Calculated properties

## La8Cu7CoO24 in Pm-3m
r2SCAN+U results
density: 7.30 g/cm³
energy above competing phases: 40 meV/atom
states at Fermi level: 0.04 per eV per atom

## titanium niobium carbide (TiNb4C4) in I4/m
DFT (PBEsol) results
magnetic moment: 0.0 μB/atom

## KGeSb in P6_3mc
r2SCAN meta-GGA results
shear modulus: 19 GPa
Young's modulus: 47 GPa

## MgZnSnO4 in Imma, (110) surface
r2SCAN meta-GGA results
ionization potential: 6.3 eV

## ordered Hf0.5Ti2.5C2 in C2/m, (110) face
r2SCAN meta-GGA results
surface energy: 2.1 J/m2

## K4TeO5 in P4_2/mnm
HSE06 hybrid DFT results
magnetic moment: 0.0 μB/atom

## Fe64NiSi63 in Pm-3m
r2SCAN meta-GGA results
remark: the magnetic order is undecided
largest atomic moment: 0.82 μB
magnetisation: 0.02 T
size of the spin polarisation at Fermi level: 22 %

## intermetallic Mn9Co8NiAl18 in C2/m
r2SCAN meta-GGA results
bulk modulus: 112 GPa

## copper manganese chloride (CuMnCl3) in Pnma
r2SCAN+U+rVV10 results
formation energy: -1.2 eV/atom

## eta-W3Fe3N, double counting: fixed, kelvin: 600
r2SCAN+DMFT at 600 K with a fixed double counting results
magnetic ions' share of the states at the poorer edge of the gap by DMFT, taken as 0 if there is no gap or a wide band sets it: 0.00 %

## intermetallic Ti2Ni2Sn in P4_2/mnm
r2SCAN meta-GGA results
shear modulus: 80 GPa
Young's modulus: 205 GPa

## B20 CoSi in P213
r2SCAN meta-GGA results
density: 6.88 g/cm³
energy above competing phases: -104 meV/atom
cohesive energy: 5.16 eV/atom
states at Fermi level: 0.14 per eV per atom
measured: density 6.5 g/cm³ (B20)

## lutetium magnesium telluride (Lu2MgTe4) in P2/m, (001) face
r2SCAN+rVV10 results
remark: may be polar
surface energy: 0.8 J/m2

## barium iron sulfide (Ba6Fe8S15) in I4/m
r2SCAN+rVV10 results
shear modulus: 26 GPa
Young's modulus: 66 GPa

## GaNbO4 in C2/m
r2SCAN meta-GGA results
volume: 12 Å³/atom
measured: GaNbO4 (C2): volume 12.59 Å³/atom (diffraction)

## barium silver selenide (Ba2Ag2Se3) in C2/m
HSE06 hybrid DFT results
calculated band gap: 2.0 eV